trigonal Se8SnTi2V (P-3m1), -1.2% biaxial strain in the (0001) plane by PBE+D3(BJ) => magnetic moment 0.09 μB per atom
VCo3N (Pm-3m), +1.5% biaxial strain in the (001) plane by GGA-PBEsol => theoretical energy band gap 0.00 eV
hexagonal GaInSeTe (P-6m2) by r2SCAN+D3(BJ) => atomic volume 30.1 A^3/atom
rhombohedral ordered Ge0.6Si0.4 (R3m), +3% biaxial strain in the (100) plane, other dimensions held by GGA-PBEsol => average nearest-neighbour interatomic distance 2.442 Å, shortest Si–X distance (X in the first shell) 2.416 Å, maximum first-shell bond length around silicon 2.473 Å
ScAlGeO (R-3m) by r²SCAN => E_f -1.65 eV atom⁻¹
cubic strontium titanium oxide (Pm-3m), -3% uniaxial strain along [111] by GGA-PBE => unit-cell edge length a 3.922 Å, density ρ 5.057 g/cm3, average nearest-neighbour interatomic distance 2.116 Å, shortest O–X distance (X in the first shell) 1.961 Å, maximum first-shell bond length around oxygen 1.961 Å, mean ε_trans 0.731 %; vs observed: unstrained SrTiO3 (Pm-3m): density 5.13 g/cm³ (synthetic); unstrained SrTiO3 (cubic perovskite, Pm-3m): a = 3.9 Å (ceramic, 298 K, powder XRD)
rhombohedral Sn3Te8Ti (R-3m) by vdW-DF-cx (remark: doubtful: it includes the strain energy of another functional's geometry) => E_f -0.22 eV atom⁻¹
triclinic O6SSr2V (P-1) by PBE+U => atomic volume 11.8 A^3/atom
trigonal NbSe6TaZr (P3m1) by GGA-PBEsol => theoretical energy band gap 0.00 eV
orthorhombic magnesium metasilicate (Imm2) by SevenNet-0 (machine-learned potential) => lowest zone-centre optic mode frequency (negative when imaginary) 169.1 cm^-1
rhombohedral IrNiSi2V2 (R3m) by GGA-PBEsol => E_f -0.23 eV atom⁻¹
HfTaTi2Si4 (Pmmm) by LDA (remark: doubtful: it includes the strain energy of another functional's geometry) => E_f -0.50 eV atom⁻¹
LaLi2GaO4 (C2/m), at 10 GPa by GGA-PBE (remark: doubtful) => direction-averaged hole mass mh (harmonic mean) 2.634 m_e
trigonal Co3Fe (P-3m1), P-3m1 order with 25% unlike pairs by GGA-PBEsol => magnetic moment 1.74 μB per atom
trigonal CdMgTe4Zn2 (P3m1) by MACE-MPA-0 (machine-learned potential) => c44 13.10 GPa, Poisson's ratio (Hill) 0.325, vL (polycrystal) 3.514 km s⁻¹, polycrystalline transverse sound velocity 1.790 km s⁻¹, θD from elastic constants 186.7 K
monoclinic Al2InN4Sc (P2/m) by GGA-PBEsol => static k value 32.5
orthorhombic C4Si3Zr (Pmm2), on the lattice of GeSi3C4 by rev-vdW-DF2 => D(E) averaged from about 0.2 eV below to about 0.2 eV above EF 0.165 states/eV per atom
orthorhombic Ca2O9SrTi3 (Amm2) by PBEsol+U => direction-averaged hole mass mh (harmonic mean) 1.178 m_e
orthorhombic ordered Sn0.75Si0.25O2 (Immm), +2.25% biaxial strain in the (001) plane by MACE-MPA-0 (machine-learned potential) => atomic volume 11.8 A^3/atom
orthorhombic As2Na2Pd (Cmcm) by PET-OMat-S (machine-learned potential) => atomic volume 23.3 A^3/atom
RbAgO (I4/mmm) by WC => conduction-band effective mass 0.52 m_e
TiZrN2 (P-6m2) by GGA-PBE => atomic volume 11.0 A^3/atom
ScIrSi3 (I4mm) by MACE-MPA-0 (machine-learned potential) (remark: without LO-TO splitting) => highest Γ-point phonon frequency 406 cm^-1
YScTa2O8 (P2), -0.75% biaxial strain in the (010) plane by r²SCAN => atomic volume 12.1 A^3/atom
FeZnO2 (C2/m), on the lattice of FeNiO2 by LDA (remark: doubtful) => D(E) averaged from about 0.4 eV below to about 0.4 eV above EF 0.627 states/eV per atom
2H-copper(I) gallium oxide, -1% biaxial strain in the (0001) plane by PET-OMAD-S (machine-learned potential) => E_strain 1.934 meV per atom, mean biaxial stress (tension positive) -2.917 GPa
marcasite ruthenium diphosphide, at 8 GPa by r²SCAN => atomic volume 14.0 A^3/atom; vs observed: RuP2 (Pnnm) at ambient pressure: volume 14.42 Å³/atom (diffraction)
rhombohedral FeNi (R-3m) by GGA-PBE => unit-cell edge length a 2.517 Å, c 12.40 Å, density ρ 8.389 g/cm3, average nearest-neighbour interatomic distance 2.517 Å; vs observed: FeNi (tetrataenite, P4/mmm): density 8.28 g/cm³
orthorhombic Ag2CdGeSe4 (Fmm2) by PBE+D3(BJ) => E − E(I-4 ordering) 8.735 meV per atom
cubic O6PbSrZr2 (Fm-3m) by GGA-PBEsol => conduction-band effective mass 0.37 m_e
14H-SiC (P3m1), +1.5% biaxial strain in the (10-10) plane by PBE0@PBE => theoretical energy band gap 3.19 eV; vs observed: unstrained SiC (6H, P63mc): band gap 3.02 eV (indirect)
rhombohedral Bi3S6Sb (R-3m) by optB86b-vdW => theoretical energy band gap 0.43 eV